Calculated properties

formula, space group, system, theory, remark, result, measured
hexagonal Sb2Te, P-3m1, uniaxial strain ε = +1.6% along [1-100], rVV10, -, "density of states within about 0.2 eV of the Fermi level 0.062 states/eV per atom; energy relative to the unstrained cell 1.294 meV/atom; uniaxial stress, positive in tension 0.777 GPa", -
Cd1 S2 Te2 Zn3, Pm, -, HSE, -, lowest optical phonon at the zone centre (negative if imaginary) 46.16 cm⁻¹, -
Br5 Mo1 Na2 O1, I4mm, -, GGA-PBEsol, not the ground state, energy of formation -1.23 eV per atom, -
Au2 Cu1 Sn1, R3m, under biaxial strain of -0.5% in the (10-10) plane, HSE, -, volume 19.1 Å³ per atom, -
cubic monocalcium silicate perovskite, Pm-3m, uniaxial strain ε = -1% along [001], r²SCAN, -, "energy relative to the unstrained cell 0.846 meV/atom; uniaxial stress, positive in tension -3.010 GPa", -
Pb1 Te2 Zn1, P-4m2, lattice fixed to that of HgZnTe2, HSE, -, theoretical smallest direct gap 1.165 eV, -
P2 Sr1 Zn2, P-3m1, -, PET-OMat-S (machine-learned potential), -, volume 20.9 Å³ per atom, -
P1 Sc1 Zr1, P4/nmm, lattice fixed to that of ScTiP, WC, -, theoretical band gap 0.00 eV, -
Zn6S2Te3Se, P1, -, GGA-PBEsol, -, lowest optical phonon at the zone centre (negative if imaginary) 49.35 cm⁻¹, -
F3 K2 Li1, C2/c, -, GGA-PBEsol, doubtful, hole mass (harmonic mean over directions) 2.467 m_e, -
SiSeS, P21, -, HSE06+D3, -, theoretical band gap 3.76 eV, -
MgTe, F-43m, +1.6% biaxial strain in the (001) plane, HSE, -, theoretical band gap 3.14 eV, unstrained MgTe (F-43m): band gap = 3.5 eV (quoted in the Experimental column of Table 1)
Al1 Au2 Mg1, P63/mmc, -, GGA-PBEsol, without LO-TO splitting, top optical phonon 288 cm⁻¹, -
Ba1 Cd1 O1 S1, P63mc, -, SevenNet-l3i5 (machine-learned potential), -, lowest optical phonon at the zone centre (negative if imaginary) 41.76 cm⁻¹, -
As1 Nb1 P1 W1, Imm2, -, PET-OMat-S (machine-learned potential), -, shear modulus (Hill average) 90.12 GPa; Young's modulus (Hill average) 233.1 GPa; Poisson's ratio (Hill average) 0.293; longitudinal speed of sound in a polycrystal 5.614 km/s; transverse speed of sound in a polycrystal 3.037 km/s; elastic Debye temperature 398.3 K, -
C1 Ga1 Ti2, R3m, -, GGA-PBEsol, -, volume 13.4 Å³ per atom, -
Hf1 Li1 Sc2, P4/mmm, -, OFR2, -, volume 22.5 Å³ per atom, -
As1 Ge1 Nb1, I4mm, -, RPA@r²SCAN, -, energy of formation -0.39 eV per atom, -
As4 Mg1 Sn2 Zn1, Pc, -, GGA-PBEsol, -, lowest optical phonon at the zone centre (negative if imaginary) 41.83 cm⁻¹, -
AgIn, P-1, -, GGA-PBEsol, -, "density of states within about 0.2 eV of the Fermi level 0.280 states/eV per atom; Drude plasma energy (mean over directions) 6.828 eV; resistivity times mean free path, ρλ (mean over directions) 12.88 10⁻¹⁶ Ω m²", -
Ag1 C1 Ru1 Sc2, P4/mmm, -, vdW-DF2, -, elastic constant C33 345.2 GPa; elastic constant C44 37.11 GPa; Poisson's ratio (Hill average) 0.293; longitudinal speed of sound in a polycrystal 5.607 km/s; transverse speed of sound in a polycrystal 3.035 km/s; elastic Debye temperature 389.2 K, -
Ga1 In1 Sb2, P-4m2, "superlattice, 4/4 stacking", r²SCAN, -, mean lattice thermal conductivity at 300 K 10.52 W/(m K); lattice thermal conductivity across the c axis at 300 K 11.99 W/(m K); lattice thermal conductivity along the c axis at 300 K 7.586 W/(m K); mean lattice thermal conductivity at 300 K with a single isotope of each element 10.62 W/(m K), "Ga0.5In0.5Sb (alloy, F-43m): thermal conductivity = 0.053 W/(cm K) (polycrystal, 300 K)"
Ni1 Rh2 Sb1, I4/mmm, -, r²SCAN, -, energy of formation -0.26 eV per atom, -
Mg1 Pt2 Sr1 Ti1, I-4m2, -, optB86b-vdW, -, volume 21.0 Å³ per atom, -